PBEsol gives RuO2 (space group P42/mnm) (+1.5% uniaxial strain along [110]) an average transverse strain of -0.249 %. RPBE predicts that LuN (space group Fm-3m) has a density of electronic states g(E) within roughly 0.2 eV on either side of the Fermi level of 0.028 states/eV per atom. MACE-MPA-0 (machine-learned potential) gives WVC$_2$ (space group P$\bar{3}$m1, No. 164) a formation energy per atom of -0.17 eV atom⁻¹. PET-OMAD-S (machine-learned potential) gives defect chalcopyrite HgAl$_2$Se$_4$ (space group I$\bar{4}$, No. 82) an atomic volume of 25.3 A^3/atom. Measurements on it find a volume of 24.99 Å³/atom (diffraction). PBEsol gives hcp zinc metal an atomic volume of 14.1 A^3/atom. When it is measured, the volume is 15.21 Å³/atom (diffraction). vdW-DF-C09 predicts that TiAg (space group P4/nmm, No. 129) (keeping the TiCd lattice) (remark: doubtful) has an average band velocity magnitude at E$_F$ of 2.422 10⁵ m/s. GLLB-SC gives ordered Mg$_3$Sb$_{0.5}$As$_{1.5}$ (space group Cm, No. 8) (remark: doubtful) an effective mass of electrons of 0.29 m_e. MACE-MPA-0 (machine-learned potential) gives YNi2B2C (space group I4/mmm) (-3% biaxial strain in the (001) plane) a total energy per atom referenced to zero strain of 21.04 meV/atom and a mean in-plane stress (negative in compression) of -11.06 GPa.